First-principles data

KBaHgSb (P4₂/mmc, #131)
functional: N12-SX
remark: doubtful
optical extinction coefficient at a wavelength of 589 nm: 2.427

LiScHf₂O₆ (R3, #146)
functional: N12-SX
me*: 1.58 m0

Ta₈Co₂AlGa (P422, #89)
functional: PET-OMat-S (machine-learned potential)
volume per atom: 16 Å³/atom

Sc4PAsBi2 (P2/m), P2/m order with 46% unlike pairs
functional: MS0
mean density of states in a window of roughly ±0.4 eV centred on EF: 0.255 states/eV per atom

AuSn (Cmmm, #65)
functional: DFT (PBEsol)
volume per atom: 21 Å³/atom
lab value: AuSn (P63/mmc): volume = 22.35 Å³/atom (diffraction)

PtFe6Ni7 (P4/mmm), at 6 GPa
functional: BEEF-vdW
remark: doubtful: the average over energy may be far from the value at the Fermi level itself, and can even change the other way
mean density of states in a window of roughly ±0.4 eV centred on EF: 0.852 states/eV per atom

Cs₄AuH₃ (Pmm2, #25)
functional: r2SCAN meta-GGA
total-energy difference E − E(ordered Pmmm): 0.002 meV/atom

CS2 (Cmce), -1.6% biaxial strain in the (001) plane
functional: rVV10
median ħω of optical transitions: 3.861 eV